1. NiLiNa2O3 (#136): PBE+U largest local spin magnetic moment μ_spin 1.060 Bohr magnetons
2. LiFeNb2O6 (Pmm2), at 8 GPa: HSE06 largest local spin magnetic moment μ_spin 3.519 Bohr magnetons
3. FeTiLa2O6 (#148), -1% biaxial strain in the (0001) plane: MS2 largest local spin magnetic moment μ_spin 0.000 Bohr magnetons
4. Co3Ta2Ti (#147): PBE largest local spin magnetic moment μ_spin 0.840 Bohr magnetons
5. Co2Zn2In2O7 (P63/mmc): r2SCAN largest local spin magnetic moment μ_spin 2.660 Bohr magnetons
6. Li2NiMn3O8 (R-3m): PBE+U (remark: not the ground state) largest local spin magnetic moment μ_spin 2.845 Bohr magnetons; vs experimental value: LiNi0.5Mn1.5O4 (cation-ordered cubic spinel, P4332): ordered moment 2.8 μB (for Mn, 5 K, neutron powder diffraction)
7. BaFe2ZrO6 (R3): PBEsol largest local spin magnetic moment μ_spin 3.642 Bohr magnetons
8. Pb4MnS2Te3 (C2/m): PBE largest local spin magnetic moment μ_spin 4.660 Bohr magnetons
9. CuMgO2 (#38): r2SCAN largest local spin magnetic moment μ_spin 0.496 Bohr magnetons
10. Mn2K3Cl7 (#139): LDA largest local spin magnetic moment μ_spin 4.405 Bohr magnetons
11. gadolinium oxyselenide (Gd2O2Se) (#164), -0.75% uniaxial strain along [0001]: PBE+U largest local spin magnetic moment μ_spin 6.842 Bohr magnetons
12. MnBaAsCl (#8), +2.4% biaxial strain in the (001) plane: HSE06 largest local spin magnetic moment μ_spin 4.440 Bohr magnetons
13. Cr2NaKSe4 (#12), spins alternating (100) planes: PBEsol largest local spin magnetic moment μ_spin 2.798 Bohr magnetons, total energy with respect to the ferromagnetically initialized calculation 0.01 meV per Cr atom
14. Ga3Ni12Hf (#123), -1% biaxial strain in the (001) plane: PBE largest local spin magnetic moment μ_spin 0.022 Bohr magnetons
15. MgZnV2F10 (C2): PBE0 largest local spin magnetic moment μ_spin 1.514 Bohr magnetons
16. Sr2ScFeO5 (Ima2): r2SCAN largest local spin magnetic moment μ_spin 3.900 Bohr magnetons
17. hedenbergite (FeCaSi2O6), -2.25% uniaxial strain along [001]: r2SCAN+rVV10 (remark: doubtful: the cells may be in different spin or electronic states, so their differences needn't come from the stated change) largest local spin magnetic moment μ_spin 3.665 Bohr magnetons
18. L10 NiPt (P4/mmm): AM05 (remark: doubtful) largest local spin magnetic moment μ_spin 0.589 Bohr magnetons; vs experimental value: Ni0.5Pt0.5 (alloy, Fm-3m): ordered moment 0.28 μB (for Ni, magnetic diffuse neutron scattering)
19. Hf2TiVO8 (Cm), -0.75% uniaxial strain along [001]: r2SCAN largest local spin magnetic moment μ_spin 1.012 Bohr magnetons, elastic strain energy 0.497 meV atom⁻¹, uniaxial stress (tension positive) -1.438 GPa
20. TiZrMn2O6 (#146), +0.75% biaxial strain in the (0001) plane: PBE largest local spin magnetic moment μ_spin 4.699 Bohr magnetons
21. Ag2GaVTe4 (I-4): BLYP largest local spin magnetic moment μ_spin 2.071 Bohr magnetons
22. Fe2SrP4O14 (#2), spins alternating (001) planes: LDA+U largest local spin magnetic moment μ_spin 4.239 Bohr magnetons
23. NiKNaF4 (#107), +2.4% biaxial strain in the (001) plane, other dimensions held: PBE+U largest local spin magnetic moment μ_spin 1.851 Bohr magnetons
24. CdCl2-type cobalt dichloride: mBJ largest local spin magnetic moment μ_spin 2.725 Bohr magnetons; vs experimental value: ordered moment 3 μB (rhombohedral, for Co, neutron diffraction)
25. V2LiO4 (#11), -4.5% uniaxial strain along [001]: r2SCAN largest local spin magnetic moment μ_spin 1.453 Bohr magnetons
26. vanadium dichloride (VCl2) (#12), -3% biaxial strain in the (001) plane: WC largest local spin magnetic moment μ_spin 2.293 Bohr magnetons
27. Ag3Ni4FeO8 (#12): PBE+U largest local spin magnetic moment μ_spin 4.210 Bohr magnetons
28. TiFeLaPbO6 (#216): r2SCAN largest local spin magnetic moment μ_spin 4.099 Bohr magnetons
29. HgNiF3 (#221), spins alternating (110) planes: PBEsol largest local spin magnetic moment μ_spin 1.552 Bohr magnetons, E − E(FM start) -169.7 meV per Ni atom
30. ScBi2FeO6 (R3): RPBE largest local spin magnetic moment μ_spin 3.942 Bohr magnetons
31. MnZrO3 (R3c), -3% biaxial strain in the (0001) plane: r2SCAN largest local spin magnetic moment μ_spin 4.423 Bohr magnetons
32. Hf2Mn3Ni (P63/mmc): PBE largest local spin magnetic moment μ_spin 0.000 Bohr magnetons